DFT results

BiRuO3 (R3c), +1.6% biaxial strain in the (0001) plane, other dimensions held; LDA; near-Fermi-level density of states (DOS, window half-width ≈ 0.2 eV): 0.664 states/eV per atom; energy relative to the unstrained structure: 10.73 meV/atom; avg. in-plane stress (+ = tension): 8.356 GPa
tetragonal SrC2 (I4/mmm), uniaxially strained by +3% along [110]; HSE06@PBE; computed minimum vertical band gap: 3.749 eV
Fe5NiO8 (R-3m), +0.75% biaxial strain in the (10-10) plane; PBE (remark: not the ground state; doubtful); unit cell dimension c: 14.52 Å
InTe (P63/mmc), -2.4% biaxial strain parallel to (0001); PBEsol+D3(BJ); energy relative to the unstrained structure: 8.487 meV/atom; avg. in-plane stress (+ = tension): -1.824 GPa
ordered In0.5Al0.5N (P3m1), +1% biaxial strain parallel to (0001); PBEsol; computed minimum vertical band gap: 0.962 eV [experiment: In0.5Al0.5N (alloy, wurtzite, P63mc): optical gap 2.56 eV (film, sputtered on sapphire, degenerate n-type 10^20-10^21 cm-3, Burstein-Moss shifted)]
Mg10GeBi (C2), +2.4% biaxial strain in the (001) plane; AM05; volume per atom: 23.0 Å³ per atom
MgAl2HfO6 (R32); r2SCAN; formation energy from the elements: -3.24 eV per atom
purple plague (AuAl2), uniaxially strained by -0.75% along [001]; EAM (force field) (remark: without LO-TO splitting); highest optical phonon frequency at Γ: 194 cm^-1
pilsenite (Bi4Te3); LAK (remark: doubtful: it includes the strain energy of another functional's geometry); formation energy from the elements: -0.04 eV per atom
VMoS2Se2 (P-6m2), P = 1.5 GPa; PBE; net magnetic moment μ: 0.14 μB per atom
Au3Ag2Sn (C2/m), ε_biax = -1.5% in the (001) plane, all other strains zero; r2SCAN; average nearest-neighbour interatomic distance: 2.837 Å; minimum distance from Ag to its nearest neighbors: 2.833 Å; longest Ag–X distance (X = first-shell neighbor): 3.518 Å
ordered Ba0.5Sr0.5ZrO3 (Pmm2), uniaxially strained by -1.5% along [001]; PBEsol (remark: doubtful); hole effective mass (harmonic mean over directions): 1.269 m₀
CdGe3Cu2O6 (P4mm); LDA; near-Fermi-level density of states (DOS, window half-width ≈ 0.4 eV): 0.214 states/eV per atom
In3Na5O4 (I4/mmm); SevenNet-0 (machine-learned potential) (remark: without LO-TO splitting); highest optical phonon frequency at Γ: 379 cm^-1
ordered In0.8Al0.2P0.8As0.2 (Imm2); PBE; formation energy from the elements: -0.29 eV per atom
Cs5AuSb2 (R-3m); MACE-MPA-0 (machine-learned potential); wavenumber of the lowest-lying optical phonon at the Brillouin zone centre (negative if imaginary): 23.12 cm^-1
CdSnSTe (P4/mmm); revPBE; near-Fermi-level density of states (DOS, window half-width ≈ 0.2 eV): 0.163 states/eV per atom; ⟨vF⟩: 7.480 10⁵ m/s
Cs2NaInI6 (P4/mmm); PBEsol; length of lattice vector a: 6.008 Å; unit cell dimension c: 12.02 Å; density: 4.458 g/cm3; average nearest-neighbour interatomic distance: 3.131 Å; minimum distance from In to its nearest neighbors: 2.787 Å; longest In–X distance (X = first-shell neighbor): 3.004 Å
CSi7 (P3m1); GFN1-xTB (tight binding); near-Fermi-level density of states (DOS, window half-width ≈ 0.2 eV): 0.049 states/eV per atom
fluorite-type CoSi2, -0.75% biaxial strain parallel to (110); GFN1-xTB (tight binding); wavenumber of the lowest-lying optical phonon at the Brillouin zone centre (negative if imaginary): 308.0 cm^-1
Au4Al5Zn3 (P-42m); PET-OMat-S (machine-learned potential); formation energy from the elements: -0.32 eV per atom
ordered In0.5Ga0.5P (R-3m); r²SCAN+SOC; near-Fermi-level density of states (DOS, window half-width ≈ 0.2 eV): 0.501 states/eV per atom; ⟨vF⟩: 6.887 10⁵ m/s
Lu2Si2O7 (P21/m); PBEsol; me*: 0.43 m₀
PbSnS2, two-dimensional (2D) nanosheet, isotropic in-plane strain of +1.5%; PBEsol (remark: doubtful); me*: 0.22 m₀
LuGaGe (P-6m2); WC; near-Fermi-level density of states (DOS, window half-width ≈ 0.2 eV): 0.296 states/eV per atom; ⟨vF⟩: 6.374 10⁵ m/s
layered perovskite Sr2MoO4, +3% biaxial strain parallel to (001); PBEsol; near-Fermi-level density of states (DOS, window half-width ≈ 0.2 eV): 0.531 states/eV per atom; energy relative to the unstrained structure: 21.46 meV/atom; avg. in-plane stress (+ = tension): 7.336 GPa
Cu2SeBr2 (Pmmm), at 4 GPa; LDA (remark: doubtful: it relaxed to a cell whose proportions differ from the given one's by over 8%); volume per atom: 20.9 Å³ per atom
NdB6 (Pm-3m); LDA; near-Fermi-level density of states (DOS, window half-width ≈ 0.2 eV): 2.003 states/eV per atom; spin polarisation near the Fermi level: 96.16 %; largest single-site spin moment (m_max): 3.245 Bohr magnetons [experiment: ordered moment 1.74 μB (for Nd, roughly)]
MnFe2Ni9 (P4/mmm), ε_biax = +3% in the (110) plane, all other strains zero; PBE; near-Fermi-level density of states (DOS, window half-width ≈ 0.4 eV): 0.847 states/eV per atom; spin polarisation near the Fermi level: -41.47 %; largest single-site spin moment (m_max): 3.366 Bohr magnetons
ordered Ga0.5Al0.5N (Cm), ε_biax = +2% in the (001) plane, all other strains zero; PBE; average nearest-neighbour interatomic distance: 1.946 Å; minimum distance from Ga to its nearest neighbors: 1.975 Å; longest Ga–X distance (X = first-shell neighbor): 2.017 Å
TaZrC (P3m1); PBE; formation energy from the elements: -0.60 eV per atom
Ca3Ag3AsP2 (P3); r²SCAN+D3(BJ)-ATM; volume per atom: 20.1 Å³ per atom